Simulation summary

ordered SnS1.8Se0.2 in Cm, monoclinic, freestanding sheet, thickness of 2 layers by DFT-LDA => calculated VBM–CBM gap 1.00 eV
nickel monoaluminide (NiAl), (110)-oriented film, t ≈ 12 Å, outermost Al atoms replaced with Pt by DFT (PBEsol) => mean density of states in a window of roughly ±0.2 eV centred on EF 0.617 states/eV per atom
ordered NiGe0.5Si0.5 in Pmc21, orthorhombic, (010) surface plane, 5.7 Å thick by DFT (PBE) => mean density of states in a window of roughly ±0.2 eV centred on EF 0.645 states/eV per atom
ZnSiO3 in C2/m, (100) surface, 10.0 Å film by DFT (PBE) => surface formation energy 1.38 J/m2
NiCu4, (001)-oriented film, roughly 11 Å in thickness, a {311} face of the cubic parent, outermost copper substituted with silver by DFT (PBEsol) => calculated VBM–CBM gap 0.00 eV
cadmium tetraphosphide (CdP4) in P21/c, monoclinic, (010) surface plane, 10.2 Å thick by r2SCAN meta-GGA (remark: doubtful: the cells may differ in a second way, such as a distortion that only some of them made, so their differences needn't come from the stated change) => electron affinity 4.19 eV
Mo3Se5S in Cm, monoclinic by PBE+D3(BJ) => average distance between Se and its 3 nearest neighbours 2.528 angstrom, average distance between S and its 3 nearest neighbours 2.398 angstrom
ordered Al1.5Ga0.5O3 in R3, rhombohedral by HSE06@PBE => calculated VBM–CBM gap 6.67 eV [measured: Al1.5Ga0.5O3 (alloy, R-3c): band gap = 7.88 eV (film, XPS energy-loss onset)]
MgCd2Zn3O6 in C2, monoclinic, (100) surface plane, 10.1 Å thick by DFT (PBE) => E_vac − E_VBM 5.72 eV
ScGa3Al2N6 in Cm by DFT (PBEsol) => ΔHf -1.07 eV/atom
MoSTe, freestanding sheet by r2SCAN meta-GGA => calculated VBM–CBM gap 1.04 eV
NiCu2 in Immm by DFT (PBEsol) => average electron speed at the Fermi level 4.787 10⁵ m/s
Pt4Pd2Si3 in Amm2, orthorhombic by DFT (PBE) => a-axis lattice constant 3.568 angstrom, b-axis lattice constant 11.01 angstrom, lattice constant c 6.733 angstrom, ρ_calc 13.53 g/cc, ⟨dNN⟩ 2.456 angstrom, average distance between Pd and its 12 nearest neighbours 2.750 angstrom
ScIn2AlN4 in Cm, monoclinic by PET-OMAD-S+D3(BJ) (machine-learned potential) => wavenumber of the lowest-lying optical phonon at the Brillouin zone centre (negative if imaginary) 90.19 cm^-1
Cd3ZnTe3Se in R3m, rhombohedral by Stillinger-Weber (force field) => aggregate shear-wave velocity VS 1.952 km/s, elastic-constant Debye temperature TD 206.9 K
ZrGeTe4 in Cmc21, orthorhombic, neutral vacancy on the zirconium sublattice, 36 atoms per supercell by DFT (PBEsol) => calculated electronic gap between occupied and empty levels 0.000 eV
Ag, (0001) film, about 7 Å thick, with Cu for the outermost Ag by r2SCAN meta-GGA => vacuum work function 4.51 eV
Mg3CdZn2O6 in P3m1, trigonal, neutral vacancy on the oxygen sublattice (next to 1 Mg and 3 Zn), 36 atoms per supercell by mBJ => calculated largest eigenvalue gap in the neighborhood of the Fermi level 1.581 eV, calculated electronic gap between occupied and empty levels 1.581 eV
W2C in Pbcn by SevenNet-0 (machine-learned potential) => volume 12.7 A^3/atom
hcp aluminum by DFT (PBE) => volume 16.6 A^3/atom [measured: Al (Fm-3m): volume = 16.41 Å³/atom (diffraction)]
ferruccite (sodium fluoroborate) in Cmcm, orthorhombic, (001) surface plane, 6.9 Å thick by GLLB-SC => calculated direct band gap 15.22 eV
ScLa2AlO6 in R-3, rhombohedral by DFT-LDA => mean electronic dielectric constant ε∞ 4.983, mean long-wavelength refractive index 2.232, signed birefringence (nε − nω) -0.069
tantalum(V) nitride (Ta3N5) in Cmcm, orthorhombic, (001) surface plane, 10.2 Å thick by DFT (PBEsol) => electron affinity 3.61 eV
Mo6PtAl in Pm-3, cubic, neutral aluminum antisite on the platinum site, 32-atom supercell, referenced to the pure elements by LAK (remark: doubtful: it includes the strain energy of another functional's geometry) => defect formation enthalpy ΔHf -0.24 eV
potassium lutetium sulfide (KLuS2) in R-3m, rhombohedral, neutral vacancy on the potassium sublattice, 28-atom supercell, referenced to the pure elements by r2SCAN meta-GGA (remark: doubtful: it includes the strain energy of another functional's geometry) => defect formation enthalpy ΔHf 3.63 eV
Ge2Se3S in Cm by PBE+D3(BJ) => average distance between Se and its 2 nearest neighbours 2.389 angstrom, average distance between S and its 2 nearest neighbours 2.257 angstrom
GeSi3C3Sn in P3m1, trigonal by SCAN => mean density of states in a window of roughly ±0.4 eV centred on EF 0.124 states/eV per atom
Ga2AlInO6 in Cm by AM05 => ΔHf -2.01 eV/atom
GeBi2Te4 in R3m, sheet, 1 layer by DFT (PBE) (remark: doubtful) => electron affinity 4.20 eV
ordered GaTe0.75Se0.25 in P3m1, trigonal, neutral gallium antisite on the tellurium site (site 2 of 3), 32-atom supercell, referenced to the pure elements by DFT-LDA (remark: doubtful: it includes the strain energy of another functional's geometry) => defect formation enthalpy ΔHf 2.00 eV
PbGe in P3m1, trigonal, (11-20) surface plane, 3.9 Å thick by AM05 (remark: doubtful: it includes the strain energy of another functional's geometry) => surface formation energy 0.41 J/m2
Hf2Zr3TiN6 in P3m1, trigonal, neutral vacancy on the hafnium sublattice (site 2 of 2), 48-atom supercell, referenced to the pure elements by DFT (PBEsol) (remark: doubtful) => defect formation enthalpy ΔHf 3.37 eV